{"formula": "CIN", "sg": "P4/nmm", "case": "on the lattice of CBrN", "xc": "rVV10", "computed lowest direct band-gap energy E_dir [eV]": 4.050}
{"formula": "stannite-type CuInMn2Se4", "case": "-1% [110] uniaxial strain", "xc": "LC-ωPBE", "computed lowest direct band-gap energy E_dir [eV]": 6.432, "largest on-site spin moment [μ_B]": 4.530}
{"formula": "Sn2ZrGe3Se12", "sg": "P1", "xc": "HSE06 hybrid DFT", "computed lowest direct band-gap energy E_dir [eV]": 2.104}
{"formula": "GeInTe3", "sg": "No. 148", "xc": "PBEsol0", "computed lowest direct band-gap energy E_dir [eV]": 1.928}
{"formula": "Ga2Te5 (gallium telluride)", "sg": "No. 36", "xc": "HSE06 hybrid DFT", "computed lowest direct band-gap energy E_dir [eV]": 1.345, "measured": "Ga2Te5 (I4/m): smallest direct gap 1.36 eV (film, optical absorption corrected for scattering)"}
{"formula": "BInPSb", "sg": "No. 156", "case": "-2.4% [1-100] uniaxial strain", "xc": "rSCAN", "remark": "doubtful: the gap is so narrow that the bands may be crossed or inverted", "computed lowest direct band-gap energy E_dir [eV]": 0.669}
{"formula": "AsGa4P2Sb", "sg": "No. 156", "case": "under biaxial strain of -1.5% in the (0001) plane", "xc": "r2SCANh", "computed lowest direct band-gap energy E_dir [eV]": 0.541}
{"formula": "C4N4NiZn", "sg": "No. 132", "case": "under 3 GPa", "xc": "ωB97X", "computed lowest direct band-gap energy E_dir [eV]": 10.44}
{"formula": "Ga2Se3 (gallium selenide)", "sg": "No. 169", "xc": "HSE06 hybrid DFT", "computed lowest direct band-gap energy E_dir [eV]": 1.956, "measured": "Ga2Se3 (α, sphalerite, F-43m): smallest direct gap 2.1 eV"}
{"formula": "SnO2 (tin oxide)", "sg": "No. 14", "xc": "DD-PBE0", "computed lowest direct band-gap energy E_dir [eV]": 2.406, "measured": "SnO2 (rutile, P42/mnm): band gap 3.8 eV (powder, UV-vis-NIR diffuse reflectance)"}
{"formula": "Pt3NiS8 (platinum nickel sulfide)", "sg": "No. 166", "case": "under biaxial strain of +1.6% in the (10-10) plane", "xc": "HSE06+D3", "computed lowest direct band-gap energy E_dir [eV]": 1.162, "strain energy [meV atom⁻¹]": 2.960, "average in-plane stress (tensile positive) [GPa]": 1.614}
{"formula": "Cs3NaTe4 (cesium sodium telluride)", "sg": "No. 71", "case": "ε = +1.6% along [001], all other strain components zero", "xc": "HSE06 hybrid DFT", "computed lowest direct band-gap energy E_dir [eV]": 1.582, "strain energy [meV atom⁻¹]": 0.969, "axial stress under uniaxial loading (tensile positive) [GPa]": 0.410}